Formula	Symmetry	measured	Method	Remark	Average volume per atom [Å3/atom]
VNi	Cmmm	-	r2SCAN meta-GGA	-	11.6
Rh2Pd	P-3m1	-	r2SCAN+SOC	-	14.1
monoclinic Ca4Co3Mg2Rh	C2, monoclinic	-	HISS	doubtful	23.8
orthorhombic AsFSr	Cmcm, orthorhombic	-	r2SCAN+D3(BJ)	-	20.3
triclinic RbSb2Se4	P-1, triclinic	-	DFT (PBEsol)	doubtful: it relaxed to a cell whose proportions differ from the given one's by over 8%	28.8
LiYF4	I41/a	volume = 11.93 Å³/atom (diffraction)	PET-MAD-S 1.6+D3(BJ) (machine-learned potential)	-	11.8
monoclinic ordered Mg0.75Zn0.25WO4	C2, monoclinic	-	DFT (PBEsol)	-	11.0
hexagonal CoSSeTi3Zr3	P-6, hexagonal	-	MACE-MPA-0 (machine-learned potential)	-	16.8
orthorhombic C2Fe2La	Fddd, orthorhombic	-	r2SCAN meta-GGA	-	11.9
CrIn2S4	Imma	-	PET-OMat-S (machine-learned potential)	-	22.3
hP6-B2W	-	B2W (P6/mmm): volume = 8.03 Å³/atom (diffraction)	r2SCAN meta-GGA	-	9.6
tetragonal ordered Cd0.4Hg0.4Zn0.2S	I-4m2, tetragonal	-	DFT (PBEsol)	-	23.7
orthorhombic SbTeTi	Immm, orthorhombic	-	PET-MAD-S 1.6 (machine-learned potential)	-	23.5
tetragonal Ag2Cl3Li	I4/mmm, tetragonal	-	PET-OMat-S+D3(BJ) (machine-learned potential)	-	19.8
cubic Fe3Ge	Pm-3m, cubic	Fe3Ge (P63/mmc): volume = 12.21 Å³/atom (diffraction)	DFT (PBEsol)	-	11.5
orthorhombic IrRu2W	Cmcm, orthorhombic	-	r2SCAN meta-GGA	-	14.1